Q: What does GFN1-xTB (tight binding) give for TiMoSe4 [P-6m2] (uniaxial strain ∥ [0001]: +0.75%) (remark: doubtful: it relaxed to a cell whose proportions differ from the given one's by over 8%)?
A: The density of states within about 0.2 eV of the Fermi energy is 0.344 states/eV per atom, the energy relative to the unstrained structure is 0.150 meV/atom and the uniaxial tensile stress (negative in compression) is 0.516 GPa.

Q: What does GGA-PBE give for MnFe3Ni4 [I4/mmm]?
A: The density of states within about 0.2 eV of the Fermi energy is 0.924 states/eV per atom, the spin polarisation near the Fermi level is -30.41 % and the maximum local spin moment is 3.008 μ_B.

Q: What does GGA-PBEsol give for WP2 [C2/m] (under biaxial strain of +2% in the (100) plane, other dimensions fixed)?
A: The density of states within about 0.2 eV of the Fermi energy is 0.285 states/eV per atom, the energy relative to the unstrained structure is 16.36 meV/atom and the average of the two in-plane principal stresses (tension taken as positive) is 8.734 GPa.

Q: What does r²SCAN give for HfZrC2 [P4/mmm]?
A: The density of states within about 0.2 eV of the Fermi energy is 0.119 states/eV per atom.

Task: estimate the revPBE result for NbTiGeSi3 [C2].
Answer: density of states within about 0.2 eV of the Fermi energy 0.273 states/eV per atom

Q: What does GGA-PBEsol give for a sheet of Nb2S3Se (on the lattice of Mo2S3Se)?
A: The density of states within about 0.2 eV of the Fermi energy is 0.845 states/eV per atom.

Task: estimate the GGA-PBEsol result for TaZrSi2 [Pmc21] (constrained to the HfZrSi2 lattice).
Answer: density of states within about 0.2 eV of the Fermi energy 0.468 states/eV per atom

Q: What does rev-vdW-DF2 give for ReWS3Te [P3m1]?
A: The density of states within about 0.2 eV of the Fermi energy is 0.434 states/eV per atom.

Task: estimate the WC result for LiAu3 [Pm-3m].
Answer: density of states within about 0.2 eV of the Fermi energy 0.292 states/eV per atom and average Fermi velocity 7.464 10⁵ m/s

Task: estimate the LDA result for rutile CrO2 (uniaxial strain ∥ [001]: +0.5%).
Answer: density of states within about 0.2 eV of the Fermi energy 0.251 states/eV per atom, spin polarisation near the Fermi level 99.36 % and maximum local spin moment 1.954 μ_B

Q: What does r²SCAN give for TiTaCoAl3 [Amm2]?
A: The density of states within about 0.2 eV of the Fermi energy is 0.400 states/eV per atom.

Task: estimate the SCAN result for Sr2CoWO6 [Fm-3m].
Answer: density of states within about 0.2 eV of the Fermi energy 0.446 states/eV per atom, spin polarisation near the Fermi level -100 % and maximum local spin moment 2.703 μ_B
When Sr2CoWO6 (P21/c) is measured, the ordered moment is 2.35 μB (powder, for Co, 4 K, neutron diffraction).

Task: estimate the GGA-PBEsol result for C54 TiSi2 [Fddd] (-1% uniaxial strain along [010]).
Answer: density of states within about 0.2 eV of the Fermi energy 0.363 states/eV per atom, energy relative to the unstrained structure 1.746 meV/atom and uniaxial tensile stress (negative in compression) -3.462 GPa

Task: estimate the GGA-PBE result for TaMo [Cmmm] ((001) plane strained biaxially by +0.8%).
Answer: density of states within about 0.2 eV of the Fermi energy 0.728 states/eV per atom, average Fermi velocity 6.513 10⁵ m/s, energy relative to the unstrained structure 2.003 meV/atom and average of the two in-plane principal stresses (tension taken as positive) 2.387 GPa

Q: What does GGA-PBE give for D022 TiAl3 [I4/mmm] (at 1.5 GPa)?
A: The density of states within about 0.2 eV of the Fermi energy is 0.426 states/eV per atom and the average Fermi velocity is 4.677 10⁵ m/s.

Q: What does GGA-PBEsol give for Ba2HfMnO6 [P4/mmm] (remark: not the ground state; doubtful)?
A: The density of states within about 0.2 eV of the Fermi energy is 0.266 states/eV per atom and the spin polarisation near the Fermi level is 85.54 %.

Q: What does r²SCAN give for Ta2V3CN4 [Amm2]?
A: The density of states within about 0.2 eV of the Fermi energy is 0.393 states/eV per atom.

Task: estimate the vdW-DF result for a sheet of VTe2 (remark: doubtful).
Answer: density of states within about 0.2 eV of the Fermi energy 0.799 states/eV per atom and spin polarisation near the Fermi level 78.93 %

Q: What does LDA give for a two-dimensional crystal of Zr2VS4Se2?
A: The density of states within about 0.2 eV of the Fermi energy is 0.505 states/eV per atom, the spin polarisation near the Fermi level is 89.96 % and the maximum local spin moment is 0.996 μ_B.

Task: estimate the revPBE result for AgAl [Pmmn].
Answer: density of states within about 0.2 eV of the Fermi energy 0.239 states/eV per atom and average Fermi velocity 9.473 10⁵ m/s

Task: estimate the GGA-PBEsol result for SrCaTa2O6 [Amm2].
Answer: density of states within about 0.2 eV of the Fermi energy 0.248 states/eV per atom

Task: estimate the SCAN result for Ta2WMo2 [Fmmm].
Answer: density of states within about 0.2 eV of the Fermi energy 0.525 states/eV per atom

Task: estimate the rev-vdW-DF2 result for VCoB2 [I-4m2] (P = 2.5 GPa).
Answer: density of states within about 0.2 eV of the Fermi energy 0.490 states/eV per atom

Q: What does GGA-PBEsol give for Sr2HfFeO6 [P4/mmm]?
A: The density of states within about 0.2 eV of the Fermi energy is 0.310 states/eV per atom, the spin polarisation near the Fermi level is -84.89 % and the maximum local spin moment is 2.311 μ_B.

Q: What does rev-vdW-DF2 give for ordered Hf0.2Ti0.8N [I4/m] (under biaxial strain of -4.5% in the (100) plane, other dimensions fixed)?
A: The density of states within about 0.2 eV of the Fermi energy is 0.397 states/eV per atom.

Task: estimate the GGA-PBEsol result for La2FeScO6 [P4/mmm] (P = 5 GPa).
Answer: density of states within about 0.2 eV of the Fermi energy 0.379 states/eV per atom and spin polarisation near the Fermi level -77.80 %

Q: What does WC give for ZrPd [Pm-3m] (constrained to the TiPd lattice)?
A: The density of states within about 0.2 eV of the Fermi energy is 1.040 states/eV per atom and the average Fermi velocity is 5.620 10⁵ m/s.

Task: estimate the r2SCAN+rVV10 result for TaN [P63/mmc] ((0001) plane strained biaxially by -4.5%).
Answer: density of states within about 0.2 eV of the Fermi energy 0.168 states/eV per atom, average Fermi velocity 6.423 10⁵ m/s, energy relative to the unstrained structure 122.6 meV/atom and average of the two in-plane principal stresses (tension taken as positive) -44.13 GPa

Q: What does GGA-PBE give for Hf2TiNbN4 [Cmmm] (under biaxial strain of +1% in the (001) plane, other dimensions fixed)?
A: The density of states within about 0.2 eV of the Fermi energy is 0.413 states/eV per atom.

Q: What does LDA give for CuBiSe2 [R3m]?
A: The density of states within about 0.2 eV of the Fermi energy is 0.419 states/eV per atom and the average Fermi velocity is 4.677 10⁵ m/s.

Task: estimate the r²SCAN result for TiVSi2 [Immm].
Answer: density of states within about 0.2 eV of the Fermi energy 0.560 states/eV per atom and average Fermi velocity 4.577 10⁵ m/s

Task: estimate the revPBE result for Nb2TiC3 [P-3m1].
Answer: density of states within about 0.2 eV of the Fermi energy 0.343 states/eV per atom